Crystal & Symmetry & Case & Method & Remark & Result & measured \\
\hline
Hf4CuAu & P4/mmm, tetragonal & - & r2SCAN & - & field gradient Vzz (Au) -21.1 ×10²¹ V/m²; field gradient's asymmetry (Au) 0.00 & - \\
Tl2AgU2S6 & C2/m, monoclinic & - & r2SCAN+rVV10 & - & states at the Fermi level 0.12 per eV per atom & - \\
InS & R3m, rhombohedral & - & HSE06 + SOC & - & undoped Seebeck coefficient (c, 900 K) 28 μV/K & - \\
Ba(PF6)F & P-1 & interstitial Ba, in the growth that favours it most & r2SCAN with HSE06 band edges & further charges may be stable & formation energy with Fermi level at valence band top (charge +1) 0.42 eV & - \\
La6WO12 & R-3 & interstitial W & r2SCAN with HSE06 band edges & further charges may be stable & emission width at 300 K (hole capture at charge +5) 0.64 eV & - \\
beta-SnB4O7 & - & B_i, in the growth that favours it most & r2SCAN with HSE06 band edges & further charges may be stable & formation energy with Fermi level in mid gap 4.64 eV & - \\
LiLu2OsO6 & P2_1/c, monoclinic & - & r2SCAN & - & field gradient Vzz (Os) 3.25 ×10²¹ V/m²; field gradient's asymmetry (Os) 0.86; quadrupole coupling size (Os) 67.7 MHz; highest NQR line (Os) 37.7 MHz & - \\
Sc5Mg4Cu & P4/mmm, tetragonal & - & r2SCAN & - & mean field temperature 70 K & - \\
In0.625Al0.3125Ga0.0625P/In0.3125Al0.6875As0.3125P0.6875 on GaAs(001) & - & - & HSE06 + SOC & - & electron barrier from the first layer into the second -0.116 eV & - \\
LaVO3 & P21/c & - & r2SCAN+U & - & elastic constant (C46) -1.4 GPa & - \\
SrFe2IrO6(O2) & P-1 & 193Ir Mössbauer spectrum & r2SCAN & - & quadrupole splitting (Ir) -2.15 mm/s; field gradient Vzz (Ir) -13.5 ×10²¹ V/m²; field gradient's asymmetry (Ir) 0.44 & - \\
kesterite Cu2ZnGeS4 & I-4 & on the r2SCAN structure & G0W0@r2SCAN, plus r2SCAN's shift by spin-orbit coupling & - & theoretical band gap 1.85 eV & band gap 2.25 eV (single crystal, spectroscopic ellipsometry at room temperature) \\
PtAl & C2/m & - & r2SCAN & - & field gradient Vzz (Pt) -11.6 ×10²¹ V/m²; field gradient's asymmetry (Pt) 0.98 & - \\
Bi5Ge2O12 & C2/m, monoclinic & - & r2SCAN & - & energy above hull 85 meV/atom; cohesive energy 4.19 eV/atom; formation energy with spin-orbit coupling -1.256 eV/atom & - \\
NiPd6Ag & P4/mmm & - & r2SCAN & - & energy above hull 24 meV/atom & - \\
Sc2ZrAl5 & I4/mmm, tetragonal & - & r2SCAN & - & spin wave stiffness 688 meV Å²; exchange stiffness 1.2 pJ/m & - \\
RbBrO3 & R3m & holes & HSE06 + SOC & - & highest power factor over relaxation time (300 K) 5.8 ×10¹⁰ W/(m K² s); highest power factor over relaxation time (600 K) 15 ×10¹⁰ W/(m K² s); highest power factor over relaxation time (900 K) 23 ×10¹⁰ W/(m K² s) & - \\
InP–AlSb0.5625P0.4375 heterointerface on a (001) InP substrate & - & - & HSE06 + SOC & the electron barrier from the first layer into the second and hole barrier from the first layer into the second missed their lab checks & electron barrier from the first layer into the second 0.463 eV & - \\
Sr5Ta4O15 & P-3c1, trigonal & free carriers (electrons) & r2SCAN + SOC & - & Seebeck coefficient at 900 K (doping 1e+18 per cm³) -727 μV/K; Seebeck coefficient at 900 K (doping 1e+19 per cm³) -529 μV/K; Seebeck coefficient at 900 K (doping 1e+20 per cm³) -335 μV/K; Seebeck coefficient at 900 K (doping 1e+21 per cm³) -169 μV/K & - \\
K2Ir3O9 & I23, cubic & iridium-193 Mössbauer spectra & r2SCAN & - & quadrupole splitting (Ir) -3.40 mm/s; field gradient Vzz (Ir) -20.7 ×10²¹ V/m²; field gradient's asymmetry (Ir) 0.64 & - \\
Sr3Te2S & P-3m1, trigonal & - & HSE06 + SOC & - & undoped carriers of each sign (900 K) 1.1e+14 per cm³ & - \\
CsTeF6 & R-3m & - & r2SCAN shifted to the HSE06 gap & - & refractive index at long wavelengths 1.55; electronic permittivity 2.41; refractive index at 589 nm 1.45; birefringence at long wavelengths 0.007; birefringence at 589 nm 0.057; onset of direct absorption at 1 per μm 1.81 eV & - \\
PdPtCu14 & Amm2, orthorhombic & - & r2SCAN & - & field gradient Vzz (Pt) -11.4 ×10²¹ V/m²; field gradient's asymmetry (Pt) 0.22 & - \\
CsVMo2O8 & P-3m1, trigonal & - & r2SCAN+U & - & energy above hull 5 meV/atom & - \\
Sc2(SeO3)2(SeO4) & P2_1/c, monoclinic & at 300 K & r2SCAN & - & lattice thermal conductivity (a) 1.1 W/(m K) & - \\
In2(HPO3)3 & P6_3/m, hexagonal & at 300 K & r2SCAN & - & lattice thermal conductivity within one 100 nm grain (a) 0.78 W/(m K); lattice thermal conductivity within one 100 nm grain (b) 0.78 W/(m K); lattice thermal conductivity within one 100 nm grain (c) 3.4 W/(m K) & - \\
Ba4AgAl & P4/mmm, tetragonal & - & r2SCAN+rVV10 & - & field gradient Vzz (Ag) 1.95 ×10²¹ V/m²; field gradient Vzz (Al) -0.65 ×10²¹ V/m²; quadrupole coupling size (Al) 2.32 MHz; highest NQR line (Al) 0.696 MHz & - \\
La5IrS4 & I4/mmm, tetragonal & iridium-193 Mössbauer spectra & r2SCAN+rVV10 & - & quadrupole splitting (Ir) 3.92 mm/s; field gradient Vzz (Ir) 25.4 ×10²¹ V/m²; field gradient's asymmetry (Ir) 0.00 & - \\
AuGe5Te4 & Cm, monoclinic & - & r2SCAN+rVV10 & - & field gradient Vzz (Au) -12.7 ×10²¹ V/m²; field gradient's asymmetry (Au) 0.07; quadrupole coupling size (Au) 168 MHz; highest NQR line (Au) 84.1 MHz & - \\
Nb14RuPt & Cmmm, orthorhombic & - & r2SCAN & - & field gradient Vzz (Pt) 16.6 ×10²¹ V/m²; field gradient's asymmetry (Pt) 0.59 & - \\
Na6OsO6(O2) & P-1, triclinic & - & r2SCAN & - & net magnetic moment 0.00 μB/atom & - \\
RbDyO2 & R-3m, rhombohedral & Mn_Dy & r2SCAN with HSE06 band edges & 4f levels left out & transition level above valence band (+1/0) 2.31 eV; transition level below conduction band (+1/0) 2.77 eV & - \\